Calculated properties

Crystal & Symmetry & Case & Functional & Remark & Result & experiment \\
\hline
tellurium & #221 & initial space group R-3m & LDA (VWN) & doubtful: it includes the strain energy of another functional's geometry & ΔE relative to C2/m -0.04 meV/atom & - \\
TiPt4Al & F-43m & - & EAM (force field) & without LO-TO splitting & highest optical phonon frequency at Γ 211 1/cm & - \\
δ-Al$_3$Ni$_2$ & - & - & PET-OMat-S (machine-learned potential) & without LO-TO splitting & highest optical phonon frequency at Γ 376 1/cm & - \\
hafnium niobium nitride Hf$_2$Nb$_3$N$_5$ & #166 & pressurized to 20 GPa & DFT-r2SCAN & - & lattice constant a 3.094 Å; c 37.86 Å; crystallographic density D$_x$ 11.21 g/cm^3; average nearest-neighbor distance 2.179 Å; shortest Nb–neighbor distance in the first coordination shell 2.174 Å; d$_{max}$ from Nb to its first coordination shell 2.209 Å & - \\
calcium nickel chromium oxide CaNi$_2$Cr$_2$O$_8$ & #1 & - & PBE+U & - & largest local magnetic moment (spin contribution) 1.780 Bohr magnetons & - \\
MgZnO2 & R-3m & -1.5% uniaxial strain along [0001] & HSE06@PBE & - & calculated minimum direct band gap 4.943 eV & MgZnO2 (alloy, P63mc): band gap 4.5 eV (film) \\
tin ditelluride & #227 & +3% (001) biaxial strain, out-of-plane dimension fixed & DFT (LDA) & - & average nearest-neighbor distance 2.957 Å; shortest Te–neighbor distance in the first coordination shell 2.957 Å; d$_{max}$ from Te to its first coordination shell 2.972 Å & - \\
ordered HgS$_{0.25}$Se$_{0.5}$Te$_{0.25}$ & #8 & - & DFT-r2SCAN & - & average distance from the Hg site to its 4 nearest neighbors 2.698 Å & - \\
magnesium cadmium cobalt oxide MgCd$_2$CoO$_4$ & #8 & -4.5% uniaxial deformation along [001] & DFT-PBEsol & - & d$_{max}$ from Cd to its first coordination shell 2.243 Å; average Poisson strain 2.027 % & - \\
ordered AgTa$_{0.5}$Nb$_{0.5}$O$_3$ & #38 & - & DFT-PBEsol & without LO-TO splitting & highest optical phonon frequency at Γ 842 1/cm & - \\
ZnMgSiO$_4$ & #74 & - & DFT-PBEsol & - & hole conductivity effective mass (directional harmonic mean) 1.119 m₀ & - \\
gold bismuth sulfide Au$_2$BiS$_3$ & #14 & - & DFT-PBEsol & - & heat of formation -0.16 eV/atom & - \\
WS2 & P63/mmc & at 3 GPa & DFT-PBEsol & doubtful: it includes the strain energy of another functional's geometry & ΔH relative to R3m -0.87 meV/atom & - \\
intermetallic SrAg$_4$Bi$_2$ & #166 & - & revPBE & - & lowest zone-centre optic mode frequency (negative when imaginary) 33.36 1/cm & - \\
cesium thallium trichloride & #225 & -1% uniaxial deformation along [110] & DFT-PBEsol & doubtful & average electron effective mass 0.25 m₀ & - \\
WSSe & #164 & - & GW (G₀W₀@PBE) & doubtful & calculated minimum direct band gap 2.175 eV & WSSe (alloy, P63/mmc): optical gap 1.77 eV (1 layer, micro-photoluminescence peak) \\
SnMgGe$_2$O$_7$ & #5 & - & vdW-DF-C09 & without LO-TO splitting & highest optical phonon frequency at Γ 900 1/cm & - \\
tantalum diselenide & - & 2D sheet & DFT-r2SCAN & - & work function 4.74 eV & - \\
iron distannide & #69 & -1% uniaxial deformation along [001] & DFT-PBEsol & - & density of states within about 0.4 eV of the Fermi energy 0.548 states/eV per atom; largest local magnetic moment (spin contribution) 1.632 Bohr magnetons; energy difference ΔE with respect to the unstrained lattice 1.127 meV/atom; longitudinal stress in uniaxial tension (+) or compression (−) -1.969 GPa & unstrained FeSn2 (C16 (CuAl2 type), I4/mcm): ordered moment 1.64 μB (for Fe, 5 K) \\
α-sodium disulfide & #189 & biaxially strained by +2% in the (0001) plane & GLLB-SC & - & average electron effective mass 0.41 m₀ & - \\
indium monoselenide & - & 2D sheet & DFT-PBE & - & lattice constant a 4.091 Å; average nearest-neighbor distance 2.683 Å; vertical height h between the lowest and highest atoms 5.376 Å; shortest In–neighbor distance in the first coordination shell 2.683 Å; d$_{max}$ from In to its first coordination shell 2.829 Å & - \\
ordered Mg$_{0.75}$Hg$_{0.25}$F$_2$ & #12 & - & LAK & doubtful & hole conductivity effective mass (directional harmonic mean) 7.001 m₀ & - \\
Al3SbAs2 & I-4m2 & - & PET-MAD-S 1.6 (machine-learned potential) & - & Hill-averaged shear modulus G$_H$ 35.21 GPa; E$_{Hill}$ 88.63 GPa; elastic stiffness coefficient c$_{11}$ 113.1 GPa; elastic stiffness coefficient c$_{12}$ 24.39 GPa; elastic stiffness coefficient c$_{13}$ 45.53 GPa; elastic stiffness coefficient c$_{33}$ 93.23 GPa & - \\
niobium molybdenum vanadium oxide NbMoV$_2$O$_8$ & #47 & biaxially strained by +1.6% in the (001) plane & vdW-DF-cx & - & density of states within about 0.4 eV of the Fermi energy 0.555 states/eV per atom; spin polarisation in the vicinity of the Fermi level 58.92 %; largest local magnetic moment (spin contribution) 1.568 Bohr magnetons & - \\
PdNi7Ge4Si4 & Pm & +1.5% biaxial strain in the (001) plane & MACE-MPA-0 (machine-learned potential) & - & atomic volume 13.4 Å³ per atom & - \\
TiSi$_2$O$_6$ & #21 & pressurized to 3 GPa & DFT-HSE06 & - & calculated minimum direct band gap 6.200 eV & - \\
strontium aluminum silicide SrAl$_2$Si$_2$ & #164 & pressurized to 3 GPa & PW91 & - & atomic volume 21.8 Å³ per atom & - \\
barium aluminum titanium oxide BaAl$_2$TiO$_6$ & #123 & - & rigid-ion Morse (force field) & - & lowest zone-centre optic mode frequency (negative when imaginary) -245.2 1/cm & - \\
intermetallic Al$_2$Cu & #164 & biaxially strained by +2% in the (0001) plane & EAM (force field) & without LO-TO splitting & highest optical phonon frequency at Γ 327 1/cm & - \\
GeBi$_2$Se$_2$Te$_2$ & #44 & - & DFT-PBEsol & - & atomic volume 30.1 Å³ per atom & - \\
ordered SrHf$_{0.5}$Zr$_{0.5}$O$_3$ & #25 & pressurized to 6 GPa & DFT-PBEsol & doubtful & hole conductivity effective mass (directional harmonic mean) 1.283 m₀ & - \\
Sc5Al3N8 & P-6m2 & - & DFT-PBEsol & - & atomic volume 12.0 Å³ per atom & - \\